Simulation summary

| Crystal | Space group | Case | Functional | V/N [Å3/atom] | measured |
|---|---|---|---|---|---|
| NaLaTi2O6 | I-42m | -1.5% uniaxial strain along [001] | DFT-PBE | 11.7 | - |
| Zr2SrBaO6 | Cmcm, #63 | +0.8% biaxial strain in the (001) plane | rigid-ion Morse (force field) | 14.7 | - |
| ZrHfCN | R3m, #160 | -1.6% biaxial strain in the (0001) plane | DFT-PBEsol | 11.8 | - |
| Cs2SiF6 | Fm-3m, #225 | - | DFT-PBEsol | 19.1 | volume 19.52 Å³/atom (diffraction) |